Heusler HfCo<sub>2</sub>Sn | DFT-LDA | average DOS within approximately ±0.2 eV of the Fermi level 0.892 states/eV per atom | average v<sub>F</sub> 2.124 10⁵ m/s | spin polarization around the Fermi energy -27.34 % | maximum site-projected spin moment 0.782 μ_B
K<sub>2</sub>NaUI<sub>6</sub> (#225) | r2SCAN meta-GGA | net spin moment 0.30 μB per atom
CaNi3Si2 (P6/mmm), +1% biaxial strain in the (10-10) plane | PET-OMat-S (machine-learned potential) | elastic strain energy 2.129 meV per atom | average in-plane stress (tensile positive) 2.404 GPa
Co<sub>3</sub>PtNi<sub>2</sub> (#10), under uniaxial strain of +2.25% in the [010] direction | DFT (PBEsol) | cell volume per atom 11.5 Å³/atom
Lu<sub>2</sub>CuO<sub>4</sub> (#139) | SevenNet-l3i5 (machine-learned potential) | cell volume per atom 11.8 Å³/atom
C<sub>2</sub>H<sub>6</sub>Zn (#14), pressurized to 2 GPa | r2SCAN+D3(BJ) (remark: doubtful) | m<sub>h</sub>* (harmonic average over directions) 1.949 m0
MoZr<sub>5</sub>N<sub>5</sub> (#12) | PET-OMAD-S (machine-learned potential) | cell volume per atom 12.5 Å³/atom
C22H8S6 (P-1), at 1 GPa | rVV10 | theoretical E<sub>g</sub> 0.90 eV
InGaPSb (P2221), +1% biaxial strain in the (001) plane | r2SCAN meta-GGA | maximum first-shell bond length around antimony 2.765 Å | strain along the (001) plane normal -0.946 %
Ni<sub>4</sub>BPb (#123) | PET-OMat-S (machine-learned potential) | lowest Γ-point phonon frequency excluding acoustic modes (imaginary reported as negative) 81.08 cm⁻¹
Ca2CdPBi (Cmc21), -2.25% uniaxial strain along [100] | GAM | cell volume per atom 28.4 Å³/atom
Sc<sub>2</sub>IrZn (#225) | r2SCAN meta-GGA | cell volume per atom 17.4 Å³/atom
Cs<sub>2</sub>NiBrCl<sub>5</sub> (#107) | sX-LDA | theoretical E<sub>g</sub> 1.37 eV
NaBa<sub>2</sub>PtO<sub>6</sub> (#123) | v2-sregTM | average DOS within approximately ±0.2 eV of the Fermi level 1.232 states/eV per atom
RuCoSi (#129) | DFT (PBEsol) | net spin moment 0.16 μB per atom
ZrMnZn<sub>3</sub>Hg (#160) | PET-OMat-S (machine-learned potential) | cell volume per atom 17.1 Å³/atom
Ba2Si3O8 (P21) | DFT (PBEsol) | lowest Γ-point phonon frequency excluding acoustic modes (imaginary reported as negative) 48.73 cm⁻¹ | direction-averaged optical dielectric constant 2.876 | static refractive index n(0) averaged over directions 1.696; vs expt.: Ba2Si3O8 (P21/c): refractive index = 1.645 (at 589 nm, greatest principal value)
ZrTaAg<sub>8</sub> (#65) | WC | average DOS within approximately ±0.2 eV of the Fermi level 0.627 states/eV per atom
ordered Cd<sub>0.75</sub>Zn<sub>0.25</sub>Se<sub>0.625</sub>Te<sub>0.375</sub> (#156) | PET-MAD-S 1.6 (machine-learned potential) | formation energy per atom -0.68 eV per atom
Ti<sub>2</sub>Pt<sub>3</sub>Ni<sub>3</sub> (#47), under uniaxial strain of -1% in the [010] direction | r2SCAN meta-GGA | elastic strain energy 1.119 meV per atom | uniaxial stress (+ tensile, − compressive) -2.396 GPa
SbAlCl<sub>6</sub> (#12) | r2SCAN+D3(BJ) | theoretical minimum direct band gap 3.920 eV
Ni2CrSe4 (P-42m) | DFT-LDA (remark: doubtful: it includes the strain energy of another functional's geometry) | formation energy per atom -0.30 eV per atom
Pd8Al (I4/mmm) | HSE06 hybrid DFT (remark: doubtful: it includes the strain energy of another functional's geometry) | formation energy per atom -0.39 eV per atom
MnCo<sub>2</sub>In<sub>3</sub> (#123) | HISS (remark: doubtful: it relaxed to a cell whose proportions differ from the given one's by over 8%) | average DOS within approximately ±0.2 eV of the Fermi level 0.279 states/eV per atom | spin polarization around the Fermi energy -0.04 % | maximum site-projected spin moment 4.611 μ_B
V3Zn (Pm-3m), spins ferromagnetic | r2SCAN meta-GGA | theoretical E<sub>g</sub> 0.00 eV
C<sub>3</sub>H<sub>20</sub>N<sub>4</sub>S<sub>10</sub> (#42), pressurized to 0.5 GPa | HSE06+D3(BJ) | theoretical E<sub>g</sub> 2.51 eV
MnCo<sub>4</sub>Al<sub>5</sub> (#123), using the MnCo<sub>4</sub>Ga<sub>5</sub> cell parameters | DFT (PBEsol) | net spin moment 0.24 μB per atom
Ba2I3Br (P-3m1) | r2SCAN-L | formation energy per atom -2.11 eV per atom
Ti (P6/mmm) | DFT-LDA | bulk elastic modulus 127 GPa; vs expt.: bulk modulus = 107 GPa (equation of state from high pressure-temperature diffraction)
V<sub>3</sub>Se<sub>4</sub> (#2) | r2SCAN meta-GGA (remark: doubtful: it relaxed to a cell whose proportions differ from the given one's by over 8%) | net spin moment 0.57 μB per atom
CoNi12Au3 (P4/mmm), on the lattice of CoNi12Cu3 | r2SCAN meta-GGA | isotropic aggregate V<sub>S</sub> 3.001 km s⁻¹ | Debye temperature from elastic constants 455.9 K
RhCu<sub>4</sub>Ag<sub>4</sub> (#139) | HISS | theoretical E<sub>g</sub> 0.00 eV